Computed values

According to MACE-MPA-0 (machine-learned potential), AuInSn2 (P-6m2) has a cell volume per atom of 27.0 Å³ per atom.
At the PBE level, tetragonal InPS4 (I-4) ((001)-plane biaxial strain: +2%) shows a cell volume per atom of 26.6 Å³ per atom. Measurements on unstrained InPS4 (I-4) find a volume of 23.87 Å³/atom (diffraction).
According to PBEsol, fcc Pt has a cell volume per atom of 15.1 Å³ per atom. When Pt (Fm-3m) is measured, the volume is 15.09 Å³/atom (diffraction).
According to PET-MAD-S 1.6 (machine-learned potential), monoclinic NaOH (P21/m) ((001)-plane biaxial strain: +1%) has a cell volume per atom of 10.3 Å³ per atom. Experimentally, unstrained NaOH (P21/m) has a volume of 10.98 Å³/atom (diffraction).
According to PBE+D3(BJ)+SOC, rhombohedral Al2TeSe (R3m) has a cell volume per atom of 27.4 Å³ per atom.
According to r2SCAN, Sr2ZrSnO6 (Amm2) (remark: doubtful) has a cell volume per atom of 13.8 Å³ per atom.
According to GFN1-xTB (tight binding), hexagonal WMoS4 (P-6m2) (uniaxial strain ε = +1% along [11-20]) (remark: doubtful: it relaxed to a cell whose proportions differ from the given one's by over 8%) has a cell volume per atom of 17.4 Å³ per atom.
At the LAK level, tetragonal Ba2AlTaO6 (P4/mmm) ((100)-plane biaxial strain: +2%) shows a cell volume per atom of 13.5 Å³ per atom.